We ran DFT-r2SCAN on YLu2Sc3Pd6 (space group Immm) and found that its lattice parameter along the a axis is 4.772 angstrom, its b-axis lattice constant is 6.736 angstrom, its lattice constant c is 14.32 angstrom, its D_calc is 8.745 g/cm^3, its average nearest-neighbor distance is 2.886 angstrom and its min. Y–1NN distance is 2.948 angstrom. We ran DFT-PBEsol on Hf2Pt2Co2ZnGa (space group P-4m2) and found that its lattice parameter along the a axis is 4.407 angstrom, its lattice constant c is 6.120 angstrom, its D_calc is 13.97 g/cm^3, its average nearest-neighbor distance is 2.680 angstrom, its min. Hf–1NN distance is 2.679 angstrom and its distance from Hf to its farthest first-shell neighbor is 2.687 angstrom. When Ga2Al4P3Sb3 (space group P-4m2) is calculated with DFT-r2SCAN, the lattice parameter along the a axis is 4.106 angstrom, the lattice constant c is 17.48 angstrom, the D_calc is 3.974 g/cm^3 and the average nearest-neighbor distance is 2.472 angstrom. Experiment gives unstrained Bi4Se3 (R-3m) a = 4.27, c = 39.9 Å (single crystal). When laitakarite (Bi4Se3) ([11-20] axis strained uniaxially by +1.2%) is calculated with r²SCAN+D3(BJ), the lattice parameter along the a axis is 4.271 angstrom, the lattice constant c is 40.54 angstrom, the D_calc is 8.283 g/cm^3, the average nearest-neighbor distance is 2.944 angstrom, the min. Bi–1NN distance is 2.881 angstrom and the distance from Bi to its farthest first-shell neighbor is 3.090 angstrom. We ran DFT-HSE06 on ordered IrAsTe0.75Se0.25 (space group R3) and found that its lattice parameter along the a axis is 8.620 angstrom, its lattice constant c is 10.66 angstrom, its D_calc is 11.11 g/cm^3 and its average nearest-neighbor distance is 2.507 angstrom. We ran DFT-r2SCAN on MgCdSc3Ag (space group I4/mmm) and found that its lattice parameter along the a axis is 4.912 angstrom, its lattice constant c is 21.38 angstrom, its D_calc is 4.886 g/cm^3, its average nearest-neighbor distance is 3.005 angstrom, its min. Sc–1NN distance is 2.964 angstrom and its distance from Sc to its farthest first-shell neighbor is 3.686 angstrom. As measured, C10H2Cl2O2S2 (P21/c) has a = 3.851, b = 19.822, c = 13.742 Å (single crystal, 100 K, single-crystal X-ray diffraction, on the paper's own axes). We ran r²SCAN+D3(BJ) on C10H2Cl2O2S2 (space group P2_1/c) (under 6 GPa pressure) and found that its lattice parameter along the a axis is 3.410 angstrom, its b-axis lattice constant is 18.73 angstrom, its lattice constant c is 12.72 angstrom, its D_calc is 2.377 g/cm^3, its average nearest-neighbor distance is 1.346 angstrom and its min. H–1NN distance is 1.071 angstrom. We ran DFT-r2SCAN on Ga5Al2P3Sb4 (space group R3m) (+1% biaxial strain in the (0001) plane) and found that its lattice parameter along the a axis is 4.184 angstrom, its lattice constant c is 70.73 angstrom, its D_calc is 4.565 g/cm^3, its average nearest-neighbor distance is 2.488 angstrom, its min. Sb–1NN distance is 2.597 angstrom and its distance from Sb to its farthest first-shell neighbor is 2.656 angstrom. When Ge2SiC (space group R-3m) (under 1 GPa pressure) is calculated with r²SCAN+rVV10, the lattice parameter along the a axis is 3.714 angstrom, the lattice constant c is 35.44 angstrom, the D_calc is 4.361 g/cm^3, the average nearest-neighbor distance is 2.132 angstrom, the min. Ge–1NN distance is 1.935 angstrom and the distance from Ge to its farthest first-shell neighbor is 2.364 angstrom. We ran DFT-PBEsol on FeIr7 intermetallic (space group Fm-3m) and found that its lattice parameter along the a axis is 7.608 angstrom, its D_calc is 21.14 g/cm^3 and its average nearest-neighbor distance is 2.690 angstrom. When Ba2AlNbO6 (space group Fm-3m) (+1% biaxial strain in the (111) plane) is calculated with DFT-HSE06, the lattice parameter along the a axis is 7.988 angstrom, the D_calc is 6.394 g/cm^3, the average nearest-neighbor distance is 2.154 angstrom, the min. Ba–1NN distance is 2.807 angstrom, the distance from Ba to its farthest first-shell neighbor is 2.838 angstrom and the lattice strain perpendicular to the (111) planes is -0.448 %. When C28H14Cl2N4 (space group P-1) ((001) in-plane biaxial strain of +1.5%) is calculated with r²SCAN+D3(BJ), the lattice parameter along the a axis is 7.316 angstrom, the b-axis lattice constant is 8.114 angstrom, the lattice constant c is 9.715 angstrom, the D_calc is 1.531 g/cm^3, the average nearest-neighbor distance is 1.201 angstrom and the min. N–1NN distance is 1.170 angstrom. We ran DFT-PBEsol on IrPt4Ag3 intermetallic (space group P3m1) ((0001) in-plane biaxial strain of +1.5%) and found that its lattice parameter along the a axis is 2.797 angstrom, its lattice constant c is 18.49 angstrom, its D_calc is 17.18 g/cm^3, its average nearest-neighbor distance is 2.774 angstrom, its min. Ag–1NN distance is 2.797 angstrom and its distance from Ag to its farthest first-shell neighbor is 2.881 angstrom. When the hafnium chromium nitride Hf5CrN6 (space group C2/m) is calculated with DFT-r2SCAN (remark: not the ground state), the lattice parameter along the a axis is 5.485 angstrom, the b-axis lattice constant is 9.512 angstrom, the lattice constant c is 5.479 angstrom, the D_calc is 12.69 g/cm^3, the average nearest-neighbor distance is 2.194 angstrom and the lattice angle β of the conventional cell is 109.7 degrees. When InGa3Al2As2Sb4 (space group P1) ([010] axis strained uniaxially by -1%) is calculated with DFT-HSE06, the lattice parameter along the a axis is 7.410 angstrom, the b-axis lattice constant is 7.346 angstrom, the lattice constant c is 7.436 angstrom, the D_calc is 5.076 g/cm^3, the average nearest-neighbor distance is 2.541 angstrom and the min. Ga–1NN distance is 2.448 angstrom. Experiment gives IrF4 (Fdd2) a = 9.64 Å (296 K, X-ray powder diffraction, on the paper's own axes). We ran DFT-r2SCAN on IrF4 (space group Fdd2) (+1% biaxial strain in the (100) plane) and found that its lattice parameter along the a axis is 9.151 angstrom, its b-axis lattice constant is 9.830 angstrom, its lattice constant c is 5.723 angstrom, its D_calc is 6.921 g/cm^3, its average nearest-neighbor distance is 1.927 angstrom and its min. Ir–1NN distance is 1.873 angstrom. When C10H4Br2N4S4 (P21/c) is measured, a = 11.234, b = 6.05, c = 11.38 Å (single crystal, 296 K, single-crystal X-ray diffraction, on the paper's own axes). When C10H4Br2N4S4 (space group P21/c) (at 4 GPa) is calculated with r²SCAN+D3(BJ), the lattice parameter along the a axis is 10.74 angstrom, the b-axis lattice constant is 6.113 angstrom, the lattice constant c is 9.839 angstrom, the D_calc is 2.578 g/cm^3, the average nearest-neighbor distance is 1.343 angstrom and the min. H–1NN distance is 1.074 angstrom. In experiments on PbTiO3 (I4/m), a = 12.385, c = 3.82 Å (293 K, diffraction). In experiments on PbTiO3 (P4mm), the density is 7.9 g/cm³ (single crystal). We ran DFT-r2SCAN on pre-perovskite PbTiO3 and found that its lattice parameter along the a axis is 12.47 angstrom, its lattice constant c is 3.790 angstrom, its D_calc is 6.832 g/cm^3, its average nearest-neighbor distance is 1.919 angstrom, its min. O–1NN distance is 1.774 angstrom and its distance from O to its farthest first-shell neighbor is 1.957 angstrom. In the lab, MgAu2Ga (P63/mmc) shows a = 4.402, c = 8.54 Å (297 K, diffraction). When MgAu2Ga intermetallic (space group P6_3/mmc) is calculated with DFT-r2SCAN, the lattice parameter along the a axis is 4.378 angstrom, the lattice constant c is 8.699 angstrom, the D_calc is 11.22 g/cm^3, the average nearest-neighbor distance is 2.706 angstrom, the min. Ga–1NN distance is 2.647 angstrom and the distance from Ga to its farthest first-shell neighbor is 2.647 angstrom. In the lab, SiTe2 (CdI2 type, P-3m1) at ambient pressure shows a density of 4.39 g/cm³ (pycnometry). When SiTe2 (space group I4/mcm) (at 3 GPa) is calculated with DFT-r2SCAN, the lattice parameter along the a axis is 6.523 angstrom, the lattice constant c is 7.114 angstrom, the D_calc is 6.216 g/cm^3, the average nearest-neighbor distance is 2.907 angstrom, the min. Si–1NN distance is 3.044 angstrom and the distance from Si to its farthest first-shell neighbor is 3.044 angstrom. When Ag3Sn (Pmmn) is measured, a = 4.78, b = 5.968, c = 5.184 Å (diffraction, on the paper's own axes) and the density is 9.93 g/cm³ (Cu3Ti type (oP8)). We ran DFT-r2SCAN on ε-Ag3Sn (space group Pmmn) and found that its lattice parameter along the a axis is 4.844 angstrom, its b-axis lattice constant is 6.005 angstrom, its lattice constant c is 5.183 angstrom, its D_calc is 9.744 g/cm^3, its average nearest-neighbor distance is 2.954 angstrom and its shortest Sn nearest-neighbor distance is 2.970 angstrom. We ran DFT-r2SCAN on CdSnBi2 intermetallic (space group Fm-3m) (under 3 GPa pressure) and found that its lattice parameter along the a axis is 7.582 angstrom, its D_calc is 9.890 g/cm^3, its average nearest-neighbor distance is 3.283 angstrom, its min. Bi–1NN distance is 3.283 angstrom, its distance from Bi to its farthest first-shell neighbor is 3.283 angstrom and its ΔV/V_0 is -5.060 %. When K2CdSiTe4 (space group I-42m) ((110) in-plane biaxial strain of +3%) is calculated with DFT-HSE06, the lattice parameter along the a axis is 8.725 angstrom, the lattice constant c is 7.459 angstrom, the D_calc is 4.269 g/cm^3, the average nearest-neighbor distance is 2.858 angstrom, the min. Cd–1NN distance is 2.902 angstrom and the distance from Cd to its farthest first-shell neighbor is 2.912 angstrom. When the tantalum molybdenum silicide Ta4MoSi3 (space group Cmmm) (under 2 GPa pressure) is calculated with DFT-r2SCAN, the lattice parameter along the a axis is 5.994 angstrom, the b-axis lattice constant is 11.82 angstrom, the lattice constant c is 3.529 angstrom, the D_calc is 12.00 g/cm^3, the average nearest-neighbor distance is 2.702 angstrom and the Ta-site bond length averaged over the 12 nearest neighbours is 2.827 angstrom. As measured, C48H20Cl4 (P-1) has a = 4.074, b = 14.151, c = 14.771 Å (single crystal, 200 K, single-crystal X-ray diffraction, on the paper's own axes). We ran rVV10 on C48H20Cl4 (space group P-1) and found that its lattice parameter along the a axis is 3.946 angstrom, its b-axis lattice constant is 14.03 angstrom, its lattice constant c is 14.69 angstrom, its D_calc is 1.653 g/cm^3 and its average nearest-neighbor distance is 1.249 angstrom. We ran DFT-r2SCAN on the barium germanide Ba3Ge4 (space group Immm) (under 4.5 GPa pressure) and found that its lattice parameter along the a axis is 4.149 angstrom, its b-axis lattice constant is 4.913 angstrom, its lattice constant c is 19.07 angstrom, its D_calc is 6.003 g/cm^3, its average nearest-neighbor distance is 2.873 angstrom and its min. Ge–1NN distance is 2.497 angstrom. We ran DFT-PBEsol on the cesium mercury selenide Cs2HgSe2 (space group C2/m) and found that its lattice parameter along the a axis is 15.89 angstrom, its b-axis lattice constant is 5.614 angstrom, its lattice constant c is 4.719 angstrom, its D_calc is 4.928 g/cm^3, its average nearest-neighbor distance is 2.925 angstrom and its lattice angle β of the conventional cell is 92.04 degrees. When the scandium platinum antimonide ScPt5Sb (space group P4/mmm) (under 1.5 GPa pressure) is calculated with DFT-r2SCAN, the lattice parameter along the a axis is 4.011 angstrom, the lattice constant c is 7.468 angstrom, the D_calc is 15.79 g/cm^3, the average nearest-neighbor distance is 2.714 angstrom, the min. Sc–1NN distance is 2.802 angstrom and the distance from Sc to its farthest first-shell neighbor is 2.836 angstrom. We ran DFT-r2SCAN on Pd2Cu2Sn intermetallic (space group C2/m) and found that its lattice parameter along the a axis is 8.175 angstrom, its b-axis lattice constant is 4.029 angstrom, its lattice constant c is 5.829 angstrom, its D_calc is 10.29 g/cm^3, its average nearest-neighbor distance is 2.617 angstrom and its lattice angle β of the conventional cell is 129.6 degrees. We ran DFT-PBEsol on CoPt4Ni3 intermetallic (space group I4/mmm) (under 1.5 GPa pressure) and found that its lattice parameter along the a axis is 3.777 angstrom, its lattice constant c is 14.34 angstrom, its D_calc is 16.48 g/cm^3, its average nearest-neighbor distance is 2.599 angstrom, its min. Pt–1NN distance is 2.598 angstrom and its distance from Pt to its farthest first-shell neighbor is 2.671 angstrom. When TiCoCu (space group Cmcm) is calculated with DFT-PBEsol, the lattice parameter along the a axis is 3.018 angstrom, the b-axis lattice constant is 12.47 angstrom, the lattice constant c is 3.898 angstrom, the D_calc is 7.716 g/cm^3, the average nearest-neighbor distance is 2.474 angstrom and the shortest Cu nearest-neighbor distance is 2.477 angstrom. We ran DFT-r2SCAN on Zr6FeGaSn intermetallic (space group P-6) ((0001) in-plane biaxial strain of -2%) and found that its lattice parameter along the a axis is 7.788 angstrom, its lattice constant c is 3.472 angstrom, its D_calc is 7.208 g/cm^3, its average nearest-neighbor distance is 2.754 angstrom, its min. Sn–1NN distance is 3.013 angstrom and its distance from Sn to its farthest first-shell neighbor is 3.472 angstrom.